{"compound": "Mn4FePtNi4", "system": "(110)-oriented film, ca. 9 Å thick, in the ordered crystal's own setting", "method": "r²SCAN", "E_vac − EF [eV]": 3.88}
{"compound": "Ba2YZrO6", "space_group": "C2/m, no. 12", "system": "neutral Zr-on-Ba antisite defect, 30-atom cell, chemical potentials of the pure elements", "method": "HSE06", "remark": "doubtful: it includes the strain energy of another functional's geometry", "formation enthalpy [eV]": -6.15}
{"compound": "CaCuPtGe2", "space_group": "I-4m2", "method": "PBEsol", "ΔHf [eV per atom]": -0.59}
{"compound": "MgPt6Bi", "space_group": "P4/mmm", "method": "PBEsol", "N(E) within ~0.4 eV of EF [states/eV per atom]": 0.522}
{"compound": "RuCo2Ni2 (100) surface", "space_group": "C2/m, no. 12", "system": "10.8 Å thick layer", "method": "PBEsol", "E_vac − EF [eV]": 5.01}
{"compound": "AgCd2GaSe4", "space_group": "I-42m, no. 121", "system": "Al substitutional on Ga, substituted fraction x = 1/5", "method": "HSE06", "remark": "doubtful: it includes the strain energy of another functional's geometry", "substitution energy [eV]": -0.77}
{"compound": "InAl2As3", "space_group": "Pmn21", "method": "r2SCAN+rVV10", "volume [Å^3/atom]": 24.4}
{"compound": "PdAu3In2 (100) surface", "space_group": "C2/m, no. 12", "system": "5.9 Å thick layer", "method": "HSE06", "remark": "doubtful: it includes the strain energy of another functional's geometry", "surface energy γ [J/m2]": 0.91}
{"compound": "FeB", "space_group": "Cmcm, no. 63", "system": "Mn substitutional on Fe, substituted fraction x = 1/12", "method": "PBEsol+DMFT", "highest long-lived on-site d-electron moment in the paramagnetic (PM) phase [μB]": 1.509, "largest instantaneous d-electron local moment [μB]": 2.301}
{"compound": "CuCrSnSe4", "space_group": "Imma, no. 74", "method": "PBEsol", "net magnetic moment μ [μ_B/atom]": 0.42}
{"compound": "scheelite-type YVO4", "space_group": "I4_1/a, no. 88", "method": "HSE06", "calculated largest energy gap near the Fermi level [eV]": 4.396, "calculated highest occupied to lowest unoccupied eigenvalue gap [eV]": 4.396, "measured": "YVO4 (zircon, I41/amd): band gap = 3.8 eV (single crystal, optical absorption and reflectance)"}
{"compound": "Fe3In", "space_group": "P63/mmc", "system": "(10-10) surface, 9.3 Å film", "method": "PBEsol", "E_vac − EF [eV]": 4.50}
{"compound": "Fr2RbLuF6 (110) surface", "space_group": "Fm-3m, no. 225", "system": "13.6 Å thick layer", "method": "HSE06", "calculated minimum direct energy gap [eV]": 6.965}
{"compound": "ordered Hf2In0.5Ga0.5", "space_group": "P4/mcc, no. 124", "method": "HSE06", "N(E) within ~0.4 eV of EF [states/eV per atom]": 0.755}
{"compound": "HfZr4N", "space_group": "P-1, no. 2", "method": "rev-vdW-DF2", "N(E) within ~0.4 eV of EF [states/eV per atom]": 0.874}
{"compound": "CsRbH2Cl4 (100) surface", "space_group": "I422, no. 97", "system": "10.7 Å thick layer", "method": "PBEsol", "electron affinity [eV]": 1.69}
{"compound": "Na2YScSe4", "space_group": "P2/m, no. 10", "system": "S substitutional on Se (next to 3 Na, 2 Sc and 1 Y), 4.17% S doping", "method": "HSE06", "calculated largest energy gap near the Fermi level [eV]": 2.421, "calculated highest occupied to lowest unoccupied eigenvalue gap [eV]": 2.421}
{"compound": "NiAs-type AlAs", "system": "Mg substitutional on Al, substituted fraction x = 1/18", "method": "HISS", "N(E) within ~0.4 eV of EF [states/eV per atom]": 0.207}
{"compound": "TiPdSi", "space_group": "Pnma", "system": "Zr substituting for Ti, 1 in 8", "method": "LDA", "remark": "doubtful: it includes the strain energy of another functional's geometry", "substitution energy [eV]": -0.35}
{"compound": "B3N2As", "space_group": "I-4m2, no. 119", "system": "neutral N interstitial, 30-atom cell, chemical potentials of the pure elements", "method": "WC", "remark": "doubtful: it includes the strain energy of another functional's geometry", "formation enthalpy [eV]": 0.96}
{"compound": "K4BeAs2", "space_group": "R-3m, no. 166", "system": "neutral Be-on-As antisite defect, 49-atom cell, chemical potentials of the pure elements", "method": "SevenNet-l3i5 (machine-learned potential)", "formation enthalpy [eV]": 3.82}
{"compound": "MgZn5O6", "space_group": "C2/m, no. 12", "system": "neutral missing O atom (next to 6 Zn), 36-atom supercell", "method": "HSE06", "average outward movement of the atoms coordinating the defect site [Å]": -0.066, "largest displacement of a host atom [Å]": 0.071}
{"compound": "MgFeBi2O6", "space_group": "R3, no. 146", "system": "As substitutional on Bi (site 2 of 2), substituted fraction x = 1/8", "method": "r2SCAN+rVV10", "remark": "doubtful: it includes the strain energy of another functional's geometry", "substitution energy [eV]": 0.34}
{"compound": "MgMnF4", "space_group": "C2/c", "system": "(001) surface, 3.6 Å film", "method": "HSE06", "highest spin moment of any atom [μB]": 4.455}
{"compound": "Sc6RuGa2 (10-10) surface", "space_group": "P-62m, no. 189", "system": "6.6 Å thick layer", "method": "PBEsol", "E_vac − EF [eV]": 3.46}
{"compound": "ZrSnSe4", "space_group": "Pmn2_1, no. 31", "system": "2D sheet, 1L", "method": "TM", "remark": "doubtful: it includes the strain energy of another functional's geometry", "ΔHf [eV per atom]": -0.82}
{"compound": "TaMo2CrN2", "space_group": "P4mm", "system": "neutral N vacancy (next to 4 Cr, 1 Mo and 1 Ta), 24-atom cell, from the pure elements", "method": "r²SCAN", "remark": "doubtful", "formation enthalpy [eV]": 2.50}
{"compound": "Ti2PtSi2", "space_group": "P4/mbm", "system": "(100) surface, 9.3 Å film", "method": "WC", "calculated band-gap energy [eV]": 0.00}
{"compound": "α-SnO", "space_group": "P4/nmm, no. 129", "system": "P substitutional on Sn, substituted fraction x = 1/16", "method": "mBEEF", "N(E) within ~0.4 eV of EF [states/eV per atom]": 0.080}
{"compound": "Ba6PtS5 (010) surface", "space_group": "C2/m, no. 12", "system": "20.1 Å thick layer", "method": "HSE06", "calculated minimum direct energy gap [eV]": 2.663}
{"compound": "Y3IrRhPtZn3", "space_group": "P3, no. 143", "system": "Ag substitutional on Rh, substituted fraction x = 1/6", "method": "r²SCAN", "substitution energy [eV]": 1.15}
{"compound": "LaPtAuSi2", "system": "(100)-oriented film, approximately 11 Å thick, indexed in the ordered unit cell, with Cu on the outermost Au sites", "method": "HSE06", "N(E) within ~0.2 eV of EF [states/eV per atom]": 0.353}